Calculations on γ-Mg2GeO4 with DFT (PBEsol) yield a volume of 10.1 Å³ per atom. Measurements on Mg2GeO4 (Fd-3m) find a volume of 10.01 Å³/atom (diffraction).

Calculations on Hg3ZnSTe3 in R3m with r²SCANh yield a calculated band gap of 0.54 eV.

Calculations on C2H6Hg2O6S2 in C2/c (at a pressure of 6 GPa) with MACE-MPA-0+D3(BJ) (machine-learned potential) (remark: without LO-TO splitting) yield a top optical phonon of 3134 cm⁻¹.

Calculations on FeGa4Al in I4/mcm with r2SCAN meta-GGA yield a net moment of 0.25 μB per atom.